Crystal	Space group	Case	Theory	Result	experimental value
CsPbI3	Cmcm	-	MACE-MPA-0 (machine-learned potential)	ΔE_f -1.19 eV atom⁻¹	CsPbI3 (Pnma): formation enthalpy = -538.9 kJ/mol (solution calorimetry in DMSO)
Cu3LaAs2	P-3m1	-	PET-MAD-S 1.6 (machine-learned potential)	ΔE_f -0.58 eV atom⁻¹	-
MnFeCo2Ni4	Pmm2	-1.5% biaxial strain in the (001) plane	r2SCAN meta-GGA	a-axis lattice constant 3.457 Å; lattice parameter b 3.513 Å; lattice parameter c 7.267 Å; density 8.717 g/cc; average nearest-neighbor distance ⟨d_NN⟩ 2.465 Å; d_min(Mn–first shell) 2.465 Å	-
CuAl5	P-3m1	-	WC	V/N 15.3 A^3/atom	-
Sc4RuCo	I422	-	DFT-LDA	mean density of states in a window of roughly ±0.2 eV centred on E_F 1.107 states/eV per atom	-
tellurium dioxide	C2/c	-	HSE06+D3(BJ)	computed smallest valence-to-conduction band gap at the same k-point 4.770 eV	TeO2 (alpha-TeO2 (paratellurite), P41212): smallest direct gap = 3.79 eV (powder, diffuse reflectance spectroscopy)
HfPdSb	P-62m	+1% biaxial strain in the (0001) plane	rMS-RPBEl	computed energy band gap 0.00 eV	-
AsGaO3	P4mm	-	RPA@r2SCAN	ΔE_f -1.36 eV atom⁻¹	-
niobium metal	-	-0.8% biaxial strain in the (110) plane	r2SCAN+rVV10	mean density of states in a window of roughly ±0.2 eV centred on E_F 1.459 states/eV per atom; mean Fermi velocity ⟨v_F⟩ 5.824 10⁵ m/s; strain energy per atom 1.369 meV atom⁻¹; direction-averaged in-plane stress σ_ip (positive for tension) -1.383 GPa	-
PdAu4Ag3	I4/mmm	+2.4% biaxial strain in the (001) plane	GGA-PBEsol	V/N 16.6 A^3/atom	-
Hg2Mg3Te5	R3m	-	PET-MAD-S 1.6 (machine-learned potential)	bulk modulus B_0 37 GPa	-
C8H7Cl4N2O2	P2_1/m	at 1.5 GPa	vdW-DF3-opt2	mean density of states in a window of roughly ±0.4 eV centred on E_F 0.048 states/eV per atom	-
K2NiF4-type Sr2VO4	-	+0.75% biaxial strain in the (001) plane	PBEsol+DMFT	maximum PM-phase persistent d-shell moment 0.707 μB; largest unscreened (instantaneous) d-shell local moment 1.575 μB; quasi-particle mass in units of the bare band mass 2.163	-
yttrium oxytungstate	C2/m	-	MN12-L	computed energy band gap 2.70 eV	-
Ni2CuIn2	P-3m1	+3% biaxial strain in the (0001) plane, other dimensions held	r2SCAN meta-GGA	mean density of states in a window of roughly ±0.2 eV centred on E_F 0.582 states/eV per atom; strain energy per atom 21.40 meV atom⁻¹; direction-averaged in-plane stress σ_ip (positive for tension) 6.803 GPa	-
xenon	Fm-3m	-	PET-OMat-S+D3(BJ) (machine-learned potential)	structural energy difference ΔE relative to the hcp phase -1.34 meV atom⁻¹	-